Ba2FeSnO6 (space group Pmmm) by PBE => volume per atom 14 Å³ per atom
ordered AlP0.5As0.5 (space group P3m1, trigonal), under biaxial strain of -1% in the (0001) plane by GFN1-xTB (tight binding) => volume per atom 21 Å³ per atom
μ-Nb7Co6, under biaxial strain of +4.5% in the (0001) plane by PET-MAD-S 1.6 (machine-learned potential) => volume per atom 15 Å³ per atom
rock-salt BaTe (space group Fm-3m) by r2SCAN => volume per atom 44 Å³ per atom [expt.: volume 42.62 Å³/atom (diffraction)]
MoP (space group P-6m2) by optB88-vdW => volume per atom 15 Å³ per atom [expt.: volume 14.35 Å³/atom (diffraction)]
hcp aluminium (space group P6_3/mmc, hexagonal) by PBEsol => volume per atom 16 Å³ per atom [expt.: Al (Fm-3m): volume 16.41 Å³/atom (diffraction)]
Sr3HfTi2O9 (space group P-3m1, trigonal) by PBEsol => volume per atom 12 Å³ per atom
MgZnSi2O6 (space group Cm, monoclinic), under biaxial strain of +0.5% in the (100) plane by PET-OMAD-S (machine-learned potential) => volume per atom 10 Å³ per atom
Y2Sc3N5 (space group R-3m, rhombohedral) by PBE => volume per atom 13 Å³ per atom
SnGePb6 (space group P-42m), -0.75% biaxial strain in the (001) plane by PET-MAD-S 1.6 (machine-learned potential) => volume per atom 38 Å³ per atom
Co2Ag2AlAs (space group P3m1, trigonal) by PBE => volume per atom 15 Å³ per atom
Y3Sc2InAs6 (space group P3m1) by r2SCAN => volume per atom 23 Å³ per atom
Pt4GeSi3 (space group Pmn21), +2.4% biaxial strain in the (010) plane by PBEsol => volume per atom 16 Å³ per atom
BaSrF2Br2 (space group R-3m, rhombohedral) by PBEsol => volume per atom 28 Å³ per atom
CaPd2P2 (space group I4/mmm, tetragonal), under biaxial strain of +1% in the (001) plane by PBEsol => volume per atom 16 Å³ per atom
MgSc2C2 (space group P-6m2, hexagonal) by PBE => volume per atom 16 Å³ per atom
DyCo4C4 (space group P4_2/n, tetragonal) by PBE => volume per atom 10 Å³ per atom
K5Co2FeO6 (space group I-42d, tetragonal) by PBE+U => volume per atom 18 Å³ per atom
Li2IrIn (space group F-43m, cubic), at a pressure of 5 GPa by r2SCAN+SOC => volume per atom 15 Å³ per atom [expt.: Li2IrIn (Fm-3m) at ambient pressure: volume 17.01 Å³/atom (diffraction)]
YSc2InN4 (space group I-4m2, tetragonal), under biaxial strain of +1% in the (001) plane by LDA => volume per atom 12 Å³ per atom
SnWO5 (space group I4mm, tetragonal) by PBEsol => volume per atom 19 Å³ per atom
NiAs-type titanium(II) selenide (space group P6_3/mmc, hexagonal) by PBE => volume per atom 17 Å³ per atom [expt.: volume 17.06 Å³/atom (diffraction)]
Zn4SSeTe2 (space group Pm), at 1.5 GPa by PBE => volume per atom 25 Å³ per atom
SiGeN2F2 (space group Cmmm, orthorhombic) by PBE+D3(BJ) => volume per atom 10 Å³ per atom